silicon disulfide (P2<sub>1</sub>/c, No. 14) was studied in HSE06+D3(BJ) (remark: doubtful: it includes the strain energy of another functional's geometry), where its energy of formation equals -0.8 eV per atom. As measured, SiS2 (Ibam) has a formation enthalpy of -250 kJ/mol (298 K, thermochemical tables).